Simulation summary

Compound  Symmetry  observed  Functional  Result
ZnFeRhO4  Imma  -  r²SCAN+U  electrons per atom (filled shells, O 2p) 5.1; band centre from the valence band top (filled shells, O 2p) -4.51 eV
CaP2  P2_1/c  -  r²SCAN+SOC  valence spin splitting 0.00 meV; valence spin splitting coefficient α 0.00 eV Å; conduction spin splitting 0.00 meV; conduction spin splitting coefficient α 0.00 eV Å
cubic perovskite lanthanum aluminum oxide  -  LaAlO3 (R-3c): bulk modulus = 195.8 GPa (average of Carpenter et al.'s measured elastic constants)  DFT (r2SCAN)  bulk modulus 212 GPa
SnNi8Sc3  R3m  -  DFT (r2SCAN)  elastic constant (C11) 253 GPa; elastic constant (C12) 120 GPa; elastic constant (C13) 105 GPa; elastic constant (C33) 270 GPa; elastic constant (C44) 57.2 GPa; elastic constant (C14) -14.4 GPa
AlGa6La2  P-3m1  -  DFT (r2SCAN)  quadrupole coupling size (Ga) 24.1 MHz; highest NQR line (Ga) 13.9 MHz; field gradient Vzz (Al) -0.81 ×10²¹ V/m²; field gradient's asymmetry (Al) 0.00; quadrupole coupling size (Al) 2.88 MHz; highest NQR line (Al) 0.864 MHz
PtCuTe4  P2/m  -  r²SCAN+rVV10  mean Bader charge (Cu) 0.20 e; mean Bader charge (Pt) -0.45 e; mean Bader charge (Te) 0.06 e
Y6CTe3S2  C2/m  -  DFT (r2SCAN)  wavelength (dip in reflectance) 420 nm; reflectance (dip in reflectance) 24 %
La8C3NCl4  R-3m  -  DFT (r2SCAN)  absorption of a small sphere in water (400 to 700 nm) 15 μm²/μm³; absorption of a small sphere in water (700 to 1350 nm) 16 μm²/μm³
GaZnAsS  R3m  -  GW (G0W0@r²SCAN)  calculated least direct gap 2.15 eV; quasiparticle weight at valence top 0.79; quasiparticle weight at conduction bottom 0.80; calculated band gap with spin-orbit coupling 2.05 eV; calculated least direct gap with spin-orbit coupling 2.05 eV
TlAs3O8  P-3  -  DFT (r2SCAN)  electron density of states mass 0.85 m_e; effective density of conduction states at 300 K 2e+19 per cm³; distance to the next conduction band 1.81 eV; hole mass 3.5 m_e; hole density of states mass 5.9 m_e; effective density of valence states at 300 K 3.6e+20 per cm³
Zn3Cr4V2C3  C2/c  -  DFT (r2SCAN)  volume 12 Å³ per atom
C7H10I2N2OSe  P-1  -  r²SCAN+rVV10  electron mass (at 24° from a) 2.2 m_e; electron mass (at 4° from [101]) 11 m_e